At the r2SCAN level, kotulskite (PdTe) (P63/mmc) (+1% biaxial strain in the (0001) plane) shows a density of states within about 0.2 eV of the Fermi energy of 0.517 states/eV per atom, a mean carrier speed at the Fermi energy of 5.823 10⁵ m/s, an E_strain of 2.098 meV atom⁻¹ and an average in-plane stress (tensile positive) of 1.584 GPa. At the r2SCAN level, HfTiNbC3 (I4mm) shows a density of states within about 0.2 eV of the Fermi energy of 0.241 states/eV per atom, a polarization-averaged intraband plasma energy of 5.148 eV, an ab-plane unscreened plasma frequency of 5.004 eV, a Drude plasma energy ħω_p along the c axis of 5.424 eV, an orientation-averaged ρλ product of 13.12 10⁻¹⁶ Ω m² and an in-plane ρ_0 × λ (⊥ c) of 13.68 10⁻¹⁶ Ω m². At the revTPSS level, CuNiSn4 (R-3m) shows a density of states within about 0.2 eV of the Fermi energy of 0.369 states/eV per atom. According to r2SCAN, TaIr2B4 (Immm) (on the lattice of TaCo2B4) has a density of states within about 0.2 eV of the Fermi energy of 0.149 states/eV per atom. According to PBEsol, SrCa3Zn2 (P4mm) has a density of states within about 0.2 eV of the Fermi energy of 0.779 states/eV per atom, a Voigt–Reuss–Hill shear modulus of 16.02 GPa, a polycrystalline Young's modulus (Hill) of 39.52 GPa, a c11 of 50.21 GPa, a c12 of 10.07 GPa and a c13 of 16.88 GPa. At the LDA (VWN) level, CaScS2 (P63/mmc) shows a density of states within about 0.2 eV of the Fermi energy of 0.440 states/eV per atom. According to vdW-DF2, Mg3GaN (Pm-3m) has a density of states within about 0.2 eV of the Fermi energy of 0.326 states/eV per atom. According to r2SCAN, MgCu4In (F-43m) (on the lattice of YCu4In) has a density of states within about 0.2 eV of the Fermi energy of 0.455 states/eV per atom. According to r2SCAN, MgLaNi2Ge2 (P-3m1) has a density of states within about 0.2 eV of the Fermi energy of 0.612 states/eV per atom, a polarization-averaged intraband plasma energy of 4.473 eV, an ab-plane unscreened plasma frequency of 4.840 eV, a Drude plasma energy ħω_p along the c axis of 3.630 eV, an orientation-averaged ρλ product of 12.18 10⁻¹⁶ Ω m² and an in-plane ρ_0 × λ (⊥ c) of 10.31 10⁻¹⁶ Ω m². At the r2SCAN level, SrMgZn4 (P6/mmm) shows a density of states within about 0.2 eV of the Fermi energy of 0.351 states/eV per atom, a polarization-averaged intraband plasma energy of 5.705 eV, an ab-plane unscreened plasma frequency of 6.821 eV, a Drude plasma energy ħω_p along the c axis of 2.138 eV, an orientation-averaged ρλ product of 14.33 10⁻¹⁶ Ω m² and an in-plane ρ_0 × λ (⊥ c) of 10.34 10⁻¹⁶ Ω m². According to HSE12, Ca2ZnNSb (P4/mmm) has a density of states within about 0.2 eV of the Fermi energy of 0.046 states/eV per atom, a Voigt–Reuss–Hill shear modulus of 52.27 GPa, a polycrystalline Young's modulus (Hill) of 125.9 GPa, a c11 of 131.0 GPa, a c12 of 19.27 GPa and a c13 of 50.67 GPa. At the LDA level, HfZrZn2 (P4/mmm) shows a density of states within about 0.2 eV of the Fermi energy of 0.265 states/eV per atom and a mean carrier speed at the Fermi energy of 3.210 10⁵ m/s. According to SCAN+rVV10, Mg4IrPtAl2 (P-6m2) has a density of states within about 0.2 eV of the Fermi energy of 0.415 states/eV per atom. According to rSCAN, MgScZnPt (P4mm) has a density of states within about 0.2 eV of the Fermi energy of 0.490 states/eV per atom. At the HSE12+SOC level, Mg2NiGa3 (Pmm2) (on the lattice of Mg2PdGa3) (remark: doubtful: the k-mesh, or the interpolation on it, may be too coarse) shows a density of states within about 0.2 eV of the Fermi energy of 0.312 states/eV per atom. At the TM level, Ca2AgSi (Fm-3m) shows a density of states within about 0.2 eV of the Fermi energy of 0.417 states/eV per atom and a mean carrier speed at the Fermi energy of 5.281 10⁵ m/s. According to PBEsol, Ga4AlN3Sb2 (R3m) (remark: doubtful) has a density of states within about 0.2 eV of the Fermi energy of 0.203 states/eV per atom. At the rSCAN level, PtAlO4 (Cmmm) shows a density of states within about 0.2 eV of the Fermi energy of 0.417 states/eV per atom. At the WC level, A15 V3Pt (Pm-3n) (+1.5% uniaxial strain along [110], other dimensions held) shows a density of states within about 0.2 eV of the Fermi energy of 1.478 states/eV per atom. According to SCAN, lutetium nickel borocarbide (I4/mmm) (ε = +1.5% along [001], all other strain components zero) has a density of states within about 0.2 eV of the Fermi energy of 0.491 states/eV per atom, an E_strain of 2.935 meV atom⁻¹ and a stress along the uniaxial loading direction (positive for tension) of 5.757 GPa. At the optPBE-vdW level, Ca3Cd2 (P-3m1) (in the unit cell of Ca3Ag2) shows a density of states within about 0.2 eV of the Fermi energy of 0.784 states/eV per atom. At the PBEsol level, NbAgCu4 (F-43m) shows a density of states within about 0.2 eV of the Fermi energy of 0.472 states/eV per atom. At the OFR2 level, WGaAl2 (I4/mmm) shows a density of states within about 0.2 eV of the Fermi energy of 0.637 states/eV per atom and a mean carrier speed at the Fermi energy of 3.813 10⁵ m/s. According to r2SCAN, W3Rh (Immm) (on the lattice of W3Ag) has a density of states within about 0.2 eV of the Fermi energy of 0.916 states/eV per atom, a mean carrier speed at the Fermi energy of 3.493 10⁵ m/s, a polarization-averaged intraband plasma energy of 5.020 eV and an orientation-averaged ρλ product of 8.665 10⁻¹⁶ Ω m². At the LDA level, Ti5Ta (P-62m) shows a density of states within about 0.2 eV of the Fermi energy of 1.570 states/eV per atom. At the LDA level, Nb6PtSn (Pm-3) shows a density of states within about 0.2 eV of the Fermi energy of 1.416 states/eV per atom. At the HISS level, TiCuZn (P4mm) (in the unit cell of TiRhZn) shows a density of states within about 0.2 eV of the Fermi energy of 0.312 states/eV per atom, a degree of spin polarisation around E_F of -1.48 % and a maximum site-projected spin moment of 1.171 μ_B. According to PBEsol, RhPt (P4/nmm) has a density of states within about 0.2 eV of the Fermi energy of 1.637 states/eV per atom, a mean carrier speed at the Fermi energy of 3.481 10⁵ m/s, a Voigt–Reuss–Hill shear modulus of 121.9 GPa, a polycrystalline Young's modulus (Hill) of 321.1 GPa, a c11 of 487.4 GPa and a c12 of 171.3 GPa. At the vdW-DF-cx level, Sc3Cu2Al (P4/mmm) (in the unit cell of Ti3Cu2Al) shows a density of states within about 0.2 eV of the Fermi energy of 0.916 states/eV per atom. According to MS-PBEl, ZrZnCu (P-6m2) has a density of states within about 0.2 eV of the Fermi energy of 0.612 states/eV per atom and a mean carrier speed at the Fermi energy of 4.490 10⁵ m/s. At the LDA level, CrCuTe4 (P2/m) (+1.5% (100) biaxial strain) shows a density of states within about 0.2 eV of the Fermi energy of 0.419 states/eV per atom, a degree of spin polarisation around E_F of -29.40 % and a maximum site-projected spin moment of 2.805 μ_B. Measurements on unstrained NbCo2Al (Fm-3m) find an ordered moment of 0.67 μB (for Co). At the r2SCAN level, Heusler NbCo2Al (Fm-3m) (+0.8% (001) biaxial strain) shows a density of states within about 0.2 eV of the Fermi energy of 0.212 states/eV per atom, a mean carrier speed at the Fermi energy of 4.514 10⁵ m/s, a degree of spin polarisation around E_F of 99.97 %, a maximum site-projected spin moment of 1.194 μ_B, an E_strain of 1.663 meV atom⁻¹ and an average in-plane stress (tensile positive) of 2.551 GPa.